Computed values

* Zr3N (P6322): SevenNet-0 (machine-learned potential) formation energy per atom -0.99 eV atom⁻¹
* Ca2Ir2In (Immm): GGA-PBEsol volume per atom 21.5 Å^3/atom
* La2InO2 (I4/mmm), (001) in-plane biaxial strain of -0.8%: r2SCAN+SOC volume per atom 24.3 Å^3/atom
* Co5Al4Pb (P4/mmm): GGA-PBEsol density of states N(E) averaged over approximately EF ± 0.2 eV 0.567 states/eV per atom, spin polarisation near the Fermi level 6.32 %, maximum local spin moment 0.196 Bohr magnetons
* Mg3HgS3Se (Amm2), on the lattice of Cd3HgS3Se: PBEsol+U directional harmonic mean hole mass ⟨1/mh*⟩⁻¹ 0.424 m_0
* C8H6Se2 (P21/c): TASK (remark: doubtful) directional harmonic mean hole mass ⟨1/mh*⟩⁻¹ 3.415 m_0
* Sn4Hg2S3Te3 (Pm), at 2 GPa: HSEsol calculated band-gap energy 0.74 eV
* Ca3Ag2Ga (P4/mmm): HISS lowest optical-branch frequency at the BZ center (negative for an imaginary mode) 60.62 cm-1
* Cr5B3 (I4/mcm): PET-MAD-S 1.6 (machine-learned potential) volume per atom 9.0 Å^3/atom; vs experiment: volume = 9.18 Å³/atom (diffraction)
* Co2PtPd (P4/mmm), -1% uniaxial strain along [001]: GGA-PBEsol volume per atom 12.8 Å^3/atom
* RhCu4Al5 (C2/m): HISS volume per atom 14.0 Å^3/atom
* Ga5N3P2 (R3m), (0001) in-plane biaxial strain of -1.5%: r²SCAN density of states N(E) averaged over approximately EF ± 0.2 eV 0.044 states/eV per atom, strain energy per atom 5.864 meV/atom, mean in-plane stress σ∥ (positive = tensile) -4.310 GPa